Task: estimate the WC result for Li2TaSbO6 (R-3).
Answer: calculated bandgap 2.88 eV

Task: estimate the HSE06@PBE result for Ga5InN6 (P3m1) (ε_biax = -0.5% in the (0001) plane).
Answer: calculated bandgap 1.94 eV

Q: What does PBEsol give for W3Nb3Co7 (R3m) (same cell size and shape as W3Mo3Co7)?
A: The calculated bandgap is 0.00 eV.

Q: What does PBE give for CdZn2S3 (P3m1) (ε_biax = +2.4% in the (0001) plane)?
A: The calculated bandgap is 1.38 eV.

Task: estimate the PBE result for platinum diphosphide (C2/c) (remark: doubtful: the gap is so narrow that the bands may be crossed or inverted).
Answer: calculated bandgap 0.05 eV

Task: estimate the MS2 result for RbTlSnF6 (P3m1).
Answer: calculated bandgap 5.04 eV

Task: estimate the PBE result for CuPt-ordered InGaSb2 (ε_biax = -1.5% in the (0001) plane).
Answer: calculated bandgap 0.00 eV
Experiment gives unstrained Ga0.5In0.5Sb (alloy, F-43m) a band gap of 0.34 eV.

Q: What does SCAN give for Cd2SeTe (P3m1)?
A: The calculated bandgap is 0.61 eV.

Task: estimate the PBEsol result for zinc-blende ZnS.
Answer: calculated bandgap 2.08 eV
In the lab, it shows a band gap of 3.54 eV (zincblende, 300 K, direct).

Q: What does LDA (VWN) give for YNbC2 (R-3m)?
A: The calculated bandgap is 0.00 eV.

Task: estimate the PBEsol result for BaPbHf2O6 (Pmm2).
Answer: calculated bandgap 3.52 eV

Task: estimate the LDA result for a sheet of CrAsSe4 (-1.5% biaxial strain in its plane).
Answer: calculated bandgap 0.00 eV

Q: What does PBEsol give for CdZn3O4 (Cm) (on the lattice of MgZn3O4)?
A: The calculated bandgap is 0.35 eV.
Measurements on CdZn3O4 (alloy, P63mc) find a band gap of 2.46 eV (film, near-band-edge luminescence).

Task: estimate the LAK result for Hf3PtS3Se5 (P3m1).
Answer: calculated bandgap 0.51 eV

Task: estimate the LDA result for MgCd2ZnO4 (Pm) (shear strain of +5.4% between the [100] and [010] directions).
Answer: calculated bandgap 0.49 eV

Task: estimate the HSE03 result for ScPb2TaO6 (Amm2) ((001)-plane biaxial strain: +2%, cell clamped out of plane).
Answer: calculated bandgap 3.72 eV

Q: What does PBE give for InAlPAs (Pmm2) (uniaxial strain ε = +0.5% along [001])?
A: The calculated bandgap is 1.07 eV.

Q: What does PBEsol give for PZT 50/50 (Pmm2) (ε_biax = +1% in the (001) plane)?
A: The calculated bandgap is 2.30 eV.

Q: What does r²SCAN+rVV10 give for Ga2SiTe (P3m1) (ε_biax = +1% in the (0001) plane)?
A: The calculated bandgap is 0.00 eV.

Q: What does TPSS give for indium bismuthide (C2/m) (same cell size and shape as InSb)?
A: The calculated bandgap is 0.00 eV.

Task: estimate the rev-vdW-DF2 result for Cd2Ga2O5 (P-3m1) (at a pressure of 4 GPa).
Answer: calculated bandgap 0.65 eV

Task: estimate the LAK result for SnSi7 (R3m) (ε_biax = -2% in the (0001) plane) (remark: doubtful: the gap is so narrow that the bands may be crossed or inverted).
Answer: calculated bandgap 0.12 eV

Q: What does LDA give for SnP (P63/mmc) (started as wurtzite)?
A: The calculated bandgap is 0.00 eV.

Q: What does HSEsol give for CrZr4NbN6 (P-3m1) (on the lattice of CrTi4NbN6)?
A: The calculated bandgap is 0.00 eV.